Simulation summary

| Compound | Symmetry | Case | Method | Remark | Result | measured |
|---|---|---|---|---|---|---|
| CdAlAsSe | R3m | Sb on Se's site | the study of a defect (r2SCAN+rVV10, against HSE06's band edges, with one trapped carrier's self-interaction removed) | - | mid-gap defect formation energy in the most favourable chemical-potential limit 1.34 eV | - |
| rhombohedral Fe$_6$CoGe | R$\bar{3}$m | - | r2SCAN+rVV10 | - | total magnetic moment per atom 2.19 μB per atom | - |
| monoclinic Ti$_3$Se$_4$ | C2/m | - | DFT (r2SCAN) | - | E$_{form}$ -1.36 eV atom⁻¹ | - |
| orthorhombic LuMnRu | Imma | - | DFT (r2SCAN) | - | mass density 10.65 g/cm^3; E$_{compound}$ − E$_{competing}$ phases -33 meV per atom; cohesive energy E$_c$ 4.98 eV atom⁻¹; N(E$_F$) 0.66 per eV per atom | - |
| cubic Cu$_3$MnTe$_4$ | P$\bar{4}$3m | - | DFT (r2SCAN) | the magnetic order is undecided | largest atom-resolved magnetic moment 3.79 μB; μ_0M_s 0.16 T; magnitude of the spin polarization at the Fermi level 9 %; magnetic energy difference ΔE = E$_{other}$ − E$_{FM}$ (lowest-energy other order) 7 meV per magnetic atom | - |
| rhombohedral Ca$_3$N$_2$ | R$\bar{3}$c | - | r2SCAN+rVV10 | - | E$_{form}$ -0.98 eV atom⁻¹ | Ca3N2 (Ia-3): formation enthalpy -431 kJ/mol, or -0.893 eV/atom (298 K, Barin thermochemical tables) |
| monoclinic Zn$_{15}$NbO$_{16}$ | Cm | - | DFT (r2SCAN) | - | total magnetic moment per atom 0.00 μB per atom | - |
| tetragonal CaZr$_2$Ir$_2$(105) | I4/mmm | - | DFT (r2SCAN) | - | electron work function 3.21 eV | - |
| tetragonal ordered Mg$_{0.25}$Cd$_{0.25}$Zn$_{0.5}$Te | I$\bar{4}$2m | - | hybrid DFT (HSE06) | - | theoretical smallest valence-to-conduction band separation at the same k-point 2.16 eV; bandgap calculated with spin–orbit coupling (SOC) 1.86 eV | - |
| monoclinic ordered AgGa$_{0.5}$Al$_{0.5}$O$_2$ | Pc | - | hybrid DFT (HSE06) | the crystal is unstable | energy cost of O$_2$ loss -0.60 eV per molecule | - |
| Ba5YO6 | C2/m | (131) surface | DFT (r2SCAN) | - | E$_{surf}$ 0.38 J m-2 | - |
| Bi3In3S8 | R-3m | (10-11) surface | r2SCAN+rVV10 | - | E$_{surf}$ 0.33 J m-2 | - |